Computed values

Q: What does GGA-PBEsol give for monoclinic Ag1 Pd1 Sr2 (#11)?
A: The atomic volume is 28 A^3/atom.

Task: estimate the optPBE-vdW result for NbVRu4Zn2 (P4/mmm) (+0.5% uniaxial strain along [110]).
Answer: atomic volume 14 A^3/atom

Task: estimate the r2SCAN+D3(BJ) result for C10H6Cl2N2O4 (P-1) (-1% biaxial strain in the (001) plane).
Answer: atomic volume 11 A^3/atom
Experiment gives unstrained C10H6Cl2N2O4 (P-1) a volume of 12.06 Å³/atom (200 K, diffraction).

Task: estimate the MS-PBEl result for orthorhombic Au1 Si4 (#68).
Answer: atomic volume 16 A^3/atom

Task: estimate the r²SCAN result for monoclinic Ag1 S2 Y1 (#12).
Answer: atomic volume 23 A^3/atom

Task: estimate the r²SCAN result for tetragonal Au2 Sn2 Sr1 (#129).
Answer: atomic volume 25 A^3/atom

Task: estimate the SevenNet-0 (machine-learned potential) result for rhombohedral Ga1 Ni1 Ru2 Y4 (#166).
Answer: atomic volume 20 A^3/atom

Q: What does GFN1-xTB (tight binding) give for monoclinic Bi4 S1 Se1 Te4 (#10) (-2.25% [010] uniaxial strain)?
A: The atomic volume is 28 A^3/atom.

Q: What does MACE-MPA-0+D3(BJ) (machine-learned potential) give for cubic Kr (#229)?
A: The atomic volume is 46 A^3/atom.

Q: What does GGA-PBEsol give for PdCu2Al3 (P4/mmm) (-1.6% biaxial strain in the (001) plane)?
A: The atomic volume is 13 A^3/atom.

Q: What does MACE-MPA-0 (machine-learned potential) give for rhombohedral Ge1 Lu4 O14 Sn3 (#166)?
A: The atomic volume is 12 A^3/atom.

Q: What does r²SCAN give for orthorhombic Al1 Ga1 La1 Zn2 (#44) (pressurized to 8 GPa)?
A: The atomic volume is 18 A^3/atom.

Task: estimate the SevenNet-l3i5 (machine-learned potential) result for cubic Hg1 Pb3 Te4 (#215).
Answer: atomic volume 46 A^3/atom

Task: estimate the SevenNet-0+D3(BJ) (machine-learned potential) result for P4SO7 (P-1).
Answer: atomic volume 15 A^3/atom

Q: What does r²SCAN give for orthorhombic Ge3 Ni1 Pd3 Ti2 (#38)?
A: The atomic volume is 15 A^3/atom.

Q: What does LAK give for tetragonal Al1 Mg2 Pd1 (#123) (-3.6% [100] uniaxial strain)?
A: The atomic volume is 17 A^3/atom.